Simulation summary

At the DFT-PBEsol level, triclinic InGa₅P₄As₂ (space group P1) shows a volume of 22 Å³ per atom.
At the GFN1-xTB (tight binding) level, orthorhombic In₃BP₄ (space group Pmm2) shows a min. optical phonon freq. at Γ (imag. as negative) of 39.80 cm⁻¹.
According to DFT-PBEsol, cubic La₃CSb (space group Pm-3m) has a DOS within ~0.2 eV of E_F of 0.734 states/eV per atom, a Voigt–Reuss–Hill shear modulus of 41.02 GPa, a polycrystalline Young's modulus (Hill) of 102.7 GPa, a C11 of 142.1 GPa, a C12 of 32.61 GPa and a C44 of 33.77 GPa.
At the DFT (r2SCAN) level, tetragonal Zn₄Si (space group I4/m) shows a ρλ along the c-axis of 7.057 10⁻¹⁶ Ω m².
According to DFT-PBEsol, CaZrRhAl (space group F-43m) has an enthalpy of formation of -0.4 eV atom⁻¹.
According to mBEEF, rhombohedral GeSi₇ (space group R3m) has a volume of 20 Å³ per atom.
According to RPA@r2SCAN, tetragonal TiNbWAl (space group I4/mmm) has an E_mix (ref. Ti₂WAl and Nb₂WAl, both P4/mmm) of -24.55 meV per atom.
At the M08-HX level, cubic VRuP (space group F-43m) (on the lattice of VRuAs) shows a computed E_g (direct) of 4.210 eV.
According to DFT (r2SCAN), trigonal Al₄N₂PAs (space group P3m1) has a DOS within ~0.2 eV of E_F of 0.046 states/eV per atom.
According to DFT (r2SCAN), tetragonal In₂Al₂PAs₃ (space group P-4m2) has a C33 of 102.8 GPa, a C44 of 49.13 GPa, a polycrystalline Poisson's ratio ν (Hill average) of 0.270, an empirically estimated Vickers hardness of 5.711 GPa, a longitudinal sound velocity v_l (polycrystalline) of 5.163 km/s and a speed of sound (shear waves, polycrystal) of 2.898 km/s.
At the DFT (r2SCAN) level, rhombohedral YAuO₂ (space group R-3m) shows an onset energy of strong light absorption (abs. coeff. 10/μm) of 3.142 eV, an optical reflectance for 589 nm light of 17.79 %, a real part of the complex refractive index at 589 nm of 2.459, an optical constant k at λ = 589 nm of 0.000 and an optical constant k at λ = 193 nm of 0.887.
At the DFT (LDA) level, monoclinic AgAlSnTe₂S₂ (space group C2) shows a computed VBM–CBM gap of 0.9 eV.
According to DFT-PBEsol, rhombohedral Rh₂Cu₃ (space group R-3m) has a computed VBM–CBM gap of 0.0 eV.
According to DFT (r2SCAN), rhombohedral Mo₄N₃ (space group R-3m) has a volume of 11 Å³ per atom.
According to DFT (LDA), MgIn2Se2Te2 (space group C2) has an electron effective mass of 0.13 m_e.
At the DFT-PBEsol level, monoclinic Be₂SnGeSb₂As₂ (space group C2) (remark: without LO-TO splitting) shows a highest Γ-point phonon frequency of 525 cm⁻¹.
According to PET-OMat-S (machine-learned potential), orthorhombic B₄P₂AsSb (space group Amm2) (at 2.5 GPa) has a lattice thermal conductivity at room temperature, averaged over x, y and z of 190.7 W/m·K and a κ_l,avg (300 K, no isotope scattering) of 222.8 W/m·K.
At the GFN1-xTB (tight binding) level, rutile (titanium dioxide) shows a min. optical phonon freq. at Γ (imag. as negative) of -174.7 cm⁻¹.
At the GW (G0W0@PBE) level, rhombohedral NaNCO (space group R3m) (at 10 GPa) shows a computed E_g (direct) of 8.109 eV.
At the HISS level, tetragonal PtPdSi₄ (space group P4/mmm) (at 10 GPa) shows a min. optical phonon freq. at Γ (imag. as negative) of 87.91 cm⁻¹.
According to PET-OMat-S (machine-learned potential), trigonal Hf₂CN₄ (space group P-3m1) has a min. optical phonon freq. at Γ (imag. as negative) of 115.9 cm⁻¹.
According to DFT-PBEsol, orthorhombic ScPb₂TaO₆ (space group Amm2) has a bulk modulus B_0 of 120 GPa.
At the hybrid DFT (HSE06) level, Sc3In3GaN7 (space group R3m) shows a computed VBM–CBM gap of 1.7 eV.
According to DFT-PBEsol, Nb3AlCN (space group P-3m1) has a bulk modulus B_0 of 217 GPa.
At the DFT (LDA) level, orthorhombic CaTaO₃ (space group Imma) shows an enthalpy of formation of -3.4 eV atom⁻¹.
At the SevenNet-0+D3(BJ) (machine-learned potential) level, MgLu2GeO6 (space group R3) shows an enthalpy of formation of -3.0 eV atom⁻¹.
At the DFT (r2SCAN) level, rhombohedral AlBN₂ (space group R3m) (+0.75% uniaxial strain along [0001]) (remark: without LO-TO splitting) shows a highest Γ-point phonon frequency of 1152 cm⁻¹.
According to DFT-PBEsol, Pb2Ge3Si3 (space group Amm2) has a speed of sound (shear waves, polycrystal) of 2.425 km/s and a Debye temperature from elastic constants of 272.2 K.
According to DFT-PBEsol, orthorhombic CaMo₂O₄ (space group Cmcm) has a volume of 11 Å³ per atom.
According to hybrid DFT (HSE06), orthorhombic Li₃Ag (space group Cmmm) has a DOS within ~0.2 eV of E_F of 0.347 states/eV per atom and a Fermi velocity averaged over the Fermi surface of 8.290 10⁵ m/s.
According to r2SCAN+D3(BJ)-ATM, BaSrAu4 (space group C2/m) has a volume of 26 Å³ per atom.
At the DFT (r2SCAN) level, monoclinic TaNO (space group C2/m) shows a volume of 14 Å³ per atom. In the lab, it shows a volume of 13.51 Å³/atom (diffraction).